Simulation summary

Formula; Symmetry; measured; Functional; Remark; Result
KNb3O8 (potassium triniobate); Cmcm; -; r²SCAN0; the highest polar mode's; Γ-point TO mode frequency 1042 cm^-1
A15 V3Sn; Pm-3n; formation enthalpy = -0.173 eV/atom (cubic, 298 K); PET-OMat (a learned potential that was trained on PBE), at its own relaxed structure and not DFT's; -; heat of formation -0.07 eV atom⁻¹
α-dibismuth trimolybdenum dodecaoxide; -; volume = 14.13 Å³/atom (296 K, diffraction); SCAN; -; V/N 14.0 Å³/atom
Ca3Fe2Si3O12; Ia-3d; -; HSE06+D3; in its own antiferromagnetic order; total magnetic moment per atom 0.00 Bohr magnetons per atom